Calculated properties

compound  symmetry  system  theory  result  observed
monoclinic AgBaLi3  No. 11  compare: mixture  LDA  volume in the local-density approximation 24.55 Å³/atom; LDA formation energy -0.083 eV per atom; maximum local magnetic moment (LDA) 0.00 μ_B  -
rhombohedral C3La2Th2  No. 166  compare: elements  LDA  volume in the local-density approximation 21.80 Å³/atom; LDA formation energy -0.186 eV per atom  -
perovskite-type YRh3B  Pm-3m  compare: elements  LDA  volume in the local-density approximation 13.96 Å³/atom; LDA formation energy -0.787 eV per atom; maximum local magnetic moment (LDA) 0.00 μ_B  volume 14.44 Å³/atom (diffraction)
triclinic C16Lu7Nb8V  No. 2  compare: mixture  LDA  volume in the local-density approximation 11.65 Å³/atom; LDA formation energy -0.597 eV per atom  -